InNiF6 (R-3, no. 148) by DFT-r2SCAN -> volume 12.8 Å³ per atom
Pd2Cl5F3 (Cm, no. 8) by DFT-HSE06 -> volume 19.9 Å³ per atom
LaNiCuGa (R3m, no. 160), -3% [1-100] uniaxial strain by r2SCAN+rVV10 -> volume 18.5 Å³ per atom
B2 NiAl (Pm-3m, no. 221) by PET-OMAD-S (machine-learned potential) -> volume 11.7 Å³ per atom [lab value: volume 11.96 Å³/atom (diffraction)]
InBSb2 (P-4m2, no. 115), +1% [100] uniaxial strain by PET-OMat-S (machine-learned potential) -> volume 26.5 Å³ per atom
InAl3P2SbAs (Amm2, no. 38), external pressure of 6 GPa by PET-MAD-S 1.6 (machine-learned potential) -> volume 22.5 Å³ per atom
W2AlNi (Pmm2) by DFT-PBEsol -> volume 14.1 Å³ per atom
wurtzite GaN, +1.2% [11-20] uniaxial strain by PET-OMat-S (machine-learned potential) -> volume 11.8 Å³ per atom [lab value: unstrained GaN (P63mc): volume 11.52 Å³/atom (diffraction)]
MgAl2Se4 spinel by DFT-r2SCAN -> volume 22.2 Å³ per atom
SrIr2As2 (I4/mmm) by DFT-HSE06 -> volume 19.9 Å³ per atom
RbZnP (P4/nmm, no. 129) by optPBE-vdW -> volume 24.9 Å³ per atom
antiperovskite Lu3AlC (Pm-3m) by DFT (LDA) -> volume 20.0 Å³ per atom